{"compound": "Cs2MoF5", "space_group": "P4/mmm", "method": "MS1", "net spin moment [μB per atom]": 0.00}
{"compound": "SrCu2O2 (strontium copper oxide)", "space_group": "I4_1/amd", "system": "(100)-plane biaxial strain: -1.5%", "method": "GGA-PBEsol", "calculated minimum direct energy gap [eV]": 1.654, "experiment": "unstrained SrCu2O2 (I41/amd): band gap = 3.3 eV"}
{"compound": "copper nickel tin sulfide", "space_group": "Fmm2", "method": "GGA-PBEsol", "V/N [Å^3/atom]": 18.4}
{"compound": "wolframite-type magnesium tungsten oxide", "method": "CAM-B3LYP", "calculated minimum direct energy gap [eV]": 7.979, "experiment": "band gap = 4.06 eV (wolframite, direct, optical absorption)"}
{"compound": "Hg3PbTe4", "space_group": "P-43m", "method": "HSE", "calculated minimum direct energy gap [eV]": 1.140}
{"compound": "C3Br3N3", "space_group": "C2/c", "system": "in the unit cell of C3Cl3N3", "method": "r2SCAN50+SOC", "calculated band gap Eg [eV]": 7.10}
{"compound": "hexagonal zirconium monoxide", "method": "TPSS", "DOS near EF (about ±0.2 eV) [states/eV per atom]": 0.044}
{"compound": "intermetallic CaMn2Bi2", "space_group": "P-3m1", "method": "PBEsol+SOC", "remark": "not the ground state", "net spin moment [μB per atom]": 1.68}
{"compound": "Ga4AlN2As3", "space_group": "R3m", "system": "(0001)-plane biaxial strain: +1%", "method": "PET-MAD-S 1.6 (machine-learned potential)", "strain energy per atom [meV/atom]": 2.015, "average in-plane normal stress (+ tensile, − compressive) [GPa]": 1.821}
{"compound": "intermetallic Y5CoPd4", "space_group": "P4/mmm", "method": "GGA-PBEsol", "V/N [Å^3/atom]": 20.2}
{"compound": "intermetallic CoPtNi6", "space_group": "P-6m2", "method": "PBEsol+DMFT", "largest long-lived d-shell local moment in the paramagnetic state [μ_B]": 1.554, "largest instantaneous d-shell moment m_inst [μ_B]": 1.866, "ratio of the quasiparticle effective mass to the band mass": 2.666}
{"compound": "MgMoF6 (magnesium molybdenum fluoride)", "space_group": "P6_3/mmc", "method": "GGA-PBEsol", "DOS near EF (about ±0.4 eV) [states/eV per atom]": 0.420, "spin polarization ratio near the Fermi energy [%]": 86.04, "highest spin magnetic moment among all atomic sites [μ_B]": 1.482}
{"compound": "InB2NSb2", "space_group": "P3m1", "system": "in the unit cell of GaB2NSb2", "method": "GGA-PBEsol", "DOS near EF (about ±0.2 eV) [states/eV per atom]": 0.076, "GH [GPa]": 60.47, "E_Hill [GPa]": 158.9, "elastic constant C11 [GPa]": 246.2, "elastic constant C12 [GPa]": 97.43, "elastic constant C13 [GPa]": 75.54}
{"compound": "orthorhombic zinc silicon nitride", "space_group": "Pna2_1", "method": "r²SCAN", "electron effective mass m* [m_0]": 0.34}
{"compound": "LiAgScAlS4", "space_group": "I-4", "system": "in the unit cell of LiAgAlGaS4", "method": "HSE", "calculated band gap Eg [eV]": 3.56}
{"compound": "In4Ga2N3As3", "space_group": "P3m1", "system": "+0.75% biaxial strain in the (0001) plane", "method": "PET-OMat-S (machine-learned potential)", "V/N [Å^3/atom]": 20.8}
{"compound": "intermetallic Nb3CoBi", "space_group": "P2_1/m", "method": "r²SCAN", "mean first-shell distance at the Nb site [Å]": 2.819}
{"compound": "InGeP", "space_group": "R3m", "method": "OFR2", "V/N [Å^3/atom]": 22.4}
{"compound": "Ag2FeGeSe4", "space_group": "Pmn2_1", "method": "r²SCAN", "remark": "not the ground state", "V/N [Å^3/atom]": 24.8}
{"compound": "CsNaZn3O4 (cesium sodium zinc oxide)", "space_group": "Cm", "method": "EV93", "electron effective mass m* [m_0]": 0.30}
{"compound": "SrPdPt2O6 (strontium palladium platinum oxide)", "space_group": "Cmmm", "method": "M06-SX", "calculated band gap Eg [eV]": 2.34}
{"compound": "FeCo3Si2", "space_group": "C2/m", "system": "C2/m order with 41% unlike pairs", "method": "PET-OMat-S (machine-learned potential)", "ΔEf [eV per atom]": -0.36}
{"compound": "intermetallic Y3TiCo8", "space_group": "R3m", "method": "r²SCAN", "remark": "doubtful: the average over energy may be far from the value at the Fermi level itself, and can even change the other way", "DOS near EF (about ±0.4 eV) [states/eV per atom]": 0.845}
{"compound": "SnSeO", "space_group": "P3_1", "system": "(0001)-plane biaxial strain: +0.5%", "method": "r²SCAN", "calculated band gap Eg [eV]": 1.47}
{"compound": "AgPtAu6", "space_group": "I4/mmm", "method": "r²SCAN", "bulk modulus B0 [GPa]": 159}
{"compound": "Mg2Ge", "space_group": "Pnma", "method": "GGA-PBEsol", "calculated band gap Eg [eV]": 0.00, "experiment": "Mg2Ge (Fm-3m): band gap = 0.54 eV (polycrystal)"}
{"compound": "cubic Laves phase PuAl2", "method": "r²SCAN", "remark": "not the ground state", "ΔEf [eV per atom]": -0.52, "experiment": "formation enthalpy = -142.3 kJ/mol, or -0.4915 eV/atom (solution calorimetry)"}
{"compound": "RuFeP4 (ruthenium iron phosphide)", "space_group": "P2/m", "system": "(001)-plane biaxial strain: +2%, cell clamped out of plane", "method": "r2SCAN+rVV10", "remark": "doubtful", "orientationally averaged effective hole mass (harmonic average) [m_0]": 0.703}
{"compound": "ordered PbSe0.8Te0.2", "space_group": "I4/mmm", "method": "PET-OMat-S (machine-learned potential)", "ΔEf [eV per atom]": -0.52}
{"compound": "Cu4SnPbS4Se2", "space_group": "Cm", "method": "GGA-PBEsol", "V/N [Å^3/atom]": 21.0}
{"compound": "intermetallic Rh7Co", "space_group": "I4/mmm", "method": "r²SCAN", "DOS near EF (about ±0.4 eV) [states/eV per atom]": 1.211, "GH [GPa]": 154.6, "E_Hill [GPa]": 388.4, "highest spin magnetic moment among all atomic sites [μ_B]": 2.253, "VRH Poisson's ratio": 0.256, "polycrystalline longitudinal elastic wave velocity vl [km/s]": 6.270}
{"compound": "CuAu-ordered copper indium sulfide", "space_group": "P-4m2", "method": "WC", "ΔEf [eV per atom]": -0.52, "experiment": "CuInS2 (I-42d): formation enthalpy = -222 kJ/mol (give or take 0.034, from 902 to 1,110 K, by Knudsen-cell mass spectrometry)"}